Computed values

GGA-PBE run on Ge3HfSn2O9 in P4mm finished: mean electron effective mass = 0.51 m_e
LDA run on SnSi2O6 in C2 finished: shortest distance from Si to its first shell of neighbours = 1.614 Å, longest distance from Si to its first shell of neighbours = 1.633 Å
rev-vdW-DF2 run on YbGePBr in R3m, fixed YbGePCl cell (remark: 4f levels left out) finished: calculated band gap = 0.85 eV
GGA-PBEsol run on Fe3Co3Ga2C in P4mm, -0.5% biaxial strain in the (001) plane finished: calculated band gap = 0.00 eV
PET-MAD-S 1.6+D3(BJ) (machine-learned potential) run on WSSe in P-3m1 finished: lowest optical phonon at the zone centre (negative if imaginary) = 17.49 cm⁻¹
GGA-PBE run on ordered Mg0.25Zn0.75O in P3m1 finished: calculated smallest direct gap = 1.094 eV; vs experiment: Mg0.25Zn0.75O (alloy, P63mc): band gap = 3.83 eV (film, optical absorption)
GGA-PBE run on Sn3As4 in P63/m finished: formation energy = 0.17 eV/atom
GGA-PBE run on Sr2RuSnO6 in I4/m, uniaxial [110] strain of +3% finished: net magnetic moment = 0.20 μB/atom